HfTiC2 in P4/mmm
functional: r²SCAN
atomic volume: 11.4 Å³/atom

HfGeSi2O8 in R3m, #160
functional: MACE-MPA-0 (machine-learned potential)
atomic volume: 21.2 Å³/atom

B19 TiPd in Pmma, #51
functional: optB88-vdW
atomic volume: 15.7 Å³/atom
experiment: TiPd (Pm-3m): volume 16.08 Å³/atom (diffraction)

MgZnHgTe3 in C2221
functional: PET-MAD-S 1.6 (machine-learned potential)
atomic volume: 32.4 Å³/atom

ordered PbZr0.5Ti0.5O3 in R3m, #160
functional: GGA-PBE
atomic volume: 13.9 Å³/atom

rhombohedral BiAlO3, +1.2% uniaxial deformation along [0001]
functional: GGA-PBEsol
atomic volume: 11.2 Å³/atom

rock-salt ScN in Fm-3m, #225
functional: LDA
atomic volume: 10.8 Å³/atom
experiment: volume 11.39 Å³/atom (diffraction)

Hf3Zr2O10 in R-3m, at 8 GPa
functional: GGA-PBEsol
atomic volume: 10.4 Å³/atom

orthorhombic CoP
functional: MACE-MPA-0 (machine-learned potential)
atomic volume: 11.3 Å³/atom
experiment: volume 11.66 Å³/atom (diffraction)

NbWTi2O8 in P2/m, +2% biaxial strain in the (010) plane
functional: GGA-PBE
atomic volume: 11.5 Å³/atom

rhombohedral CsGeBr3
functional: PET-OMAD-S (machine-learned potential)
atomic volume: 33.5 Å³/atom

Sn3Zn2CdS3Se3 in P31m, #157
functional: GGA-PBEsol
atomic volume: 28.0 Å³/atom